DFT results

When AsB₂P in P4̄m2 is calculated with GFN1-xTB (tight binding) (remark: without LO-TO splitting), the top zone-centre optical mode is 743 cm^-1.

When Pb₅Si₃ (lead silicide) in Cm (using the Sn₅Si₃ cell parameters) is calculated with hybrid DFT (HSE06) (remark: without LO-TO splitting), the top zone-centre optical mode is 353 cm^-1.

When titanite-type CaO₅Si₂ is calculated with DFT-PBEsol, the Γ-point frequency of the computational cell's topmost phonon branch is 998.4 cm^-1.

We ran DD-PBE0 on rhombohedral perovskite KNbO₃ ((112̄0) in-plane biaxial strain of +0.8%) and found that its theoretical minimum direct energy gap is 4.883 eV.

We ran MS0 on BeCdGeS2O2 in C2 and found that its directional harmonic mean hole mass ⟨1/mh*⟩⁻¹ is 0.750 m₀.

We ran BEEF-vdW on CaSnSe2 in R-3m and found that its K0 is 45 GPa.

When intermetallic Ta₂AuAl in P4/mmm is calculated with DFT (r2SCAN), the average DOS within approximately ±0.2 eV of the Fermi level is 0.505 states/eV per atom, the average vF is 4.239 10⁵ m/s, the directionally averaged bare plasma frequency is 4.657 eV, the Drude plasma frequency for light polarized in the basal plane is 5.483 eV, the free-carrier plasma energy in the c direction is 2.218 eV and the directionally averaged resistivity–mean free path product is 12.80 10⁻¹⁶ Ω m².

When intermetallic K₃Ag₃Bi₂ in R3̄m is calculated with PBEsol+SOC (remark: doubtful: it includes the strain energy of another functional's geometry), the formation energy is -0.22 eV/atom.

When intermetallic VW₂ in P3̄m1 is calculated with optB88-vdW, the atomic volume is 15.3 Å³ per atom.

We ran mTASK on RaPbTeO6 in P312 and found that its average electron effective mass is 0.60 m₀.

When In2S3 in C2/m is calculated with HSE06+D3(BJ), the atomic volume is 26.0 Å³ per atom. When In2S3 (R-3c) is measured, the volume is 21.83 Å³/atom (diffraction).

When ClIO₂Tl₂ in Pmm2 is calculated with rVV10 (remark: without LO-TO splitting), the top zone-centre optical mode is 509 cm^-1.

When Ag₂PS₄ in I4̄2m is calculated with r²SCAN+D3(BJ)-ATM, the formation energy is -0.25 eV/atom.

We ran MACE-MPA-0 (machine-learned potential) on intermetallic MgYIr₂Ga₂ in P3̄m1 ((0001) in-plane biaxial strain of +2%) and found that its atomic volume is 18.3 Å³ per atom.

When RbKSe (rubidium potassium selenide) in P4/nmm is calculated with DFT (LDA) (remark: doubtful: it includes the strain energy of another functional's geometry), the formation energy is -1.08 eV/atom.

When Cd₇S₂Se₂Te₃ in R3m is calculated with PET-OMat-S+D3(BJ) (machine-learned potential), the atomic volume is 30.1 Å³ per atom.

When NbSnS2Se2 in P-3m1 (-1.2% biaxial strain in the (0001) plane) is calculated with HSE06+D3(BJ), the average DOS within approximately ±0.2 eV of the Fermi level is 0.278 states/eV per atom, the energy relative to the unstrained structure is 3.581 meV/atom and the average in-plane stress (σxx + σyy)/2 (tensile > 0) is -2.324 GPa.

When intermetallic NbPt₂Al₃ in P4/mmm is calculated with DFT (LDA) (remark: doubtful: it includes the strain energy of another functional's geometry), the formation energy is -0.75 eV/atom.

When TiTaCu2Ge4 in P4mm is calculated with DFT (r2SCAN), the resistivity ρ at 300 K is 18.2 micro-ohm cm.

When Al₃AsBP₃ in Pm is calculated with DFT (r2SCAN), the lowest zone-center optical phonon frequency (negative if imaginary) is 90.60 cm^-1.

We ran r²SCAN+rVV10 on B₂O₆SnTi in R3̄ ((112̄0) in-plane biaxial strain of +0.8%) and found that its theoretical minimum direct energy gap is 2.247 eV.

When VGe₂ (vanadium germanide) in I4/mmm is calculated with DFT-PBEsol (remark: without LO-TO splitting), the top zone-centre optical mode is 245 cm^-1.

When YHfSbO6 in P312 is calculated with DFT-PBEsol, the K0 is 151 GPa.

We ran CHGNet 0.3.0 (machine-learned potential) on ordered GaSb₀.₇₅P₀.₂₅ in P4̄3m (-3% strain applied along the [111] axis) (remark: without LO-TO splitting) and found that its top zone-centre optical mode is 252 cm^-1.

When intermetallic IrPt₃ in Pm3̄m is calculated with hybrid DFT (HSE06) (remark: doubtful: it includes the strain energy of another functional's geometry), the formation energy is 0.09 eV/atom.

We ran AM05 on 8H-SZn in P6₃mc (biaxially strained by +1.6% in the (112̄0) plane, cell otherwise fixed) and found that its theoretical energy gap is 1.96 eV. In the lab, unstrained SZn (8H, P63mc) shows a band gap of 3.83 eV.

We ran PBEsol+DMFT on TiTaGe (titanium tantalum germanide) in P4/nmm and found that its largest long-lived d-shell local moment in the paramagnetic state is 0.150 μB, its max. d-shell μ_inst is 1.637 μB and its m*/m_band is 1.133.

When ScGe₂ (scandium germanide) in Cmcm ((001) in-plane biaxial strain of -1%) is calculated with mBEEF, the atomic volume is 18.0 Å³ per atom.

When HfZrSnS₆ (hafnium zirconium tin sulfide) in Cm is calculated with HSE06+D3(BJ), the theoretical energy gap is 1.26 eV.

When S₅SeSn₂V in P3m1 is calculated with rVV10, the lowest zone-center optical phonon frequency (negative if imaginary) is -75.46 cm^-1.

When α-quartz SiO2 in P3221 is calculated with BKS (force field), the atomic volume is 12.7 Å³ per atom. As measured, it has a volume of 12.58 Å³/atom (diffraction).

When HfPb₃O₈ (hafnium lead oxide) in Immm is calculated with SCAN+rVV10 (remark: doubtful: the cell and its end members may not have kept one structure), the mixing enthalpy with respect to P42/mnm PbO₂ and P42/mnm HfO₂ is 22.03 meV/atom.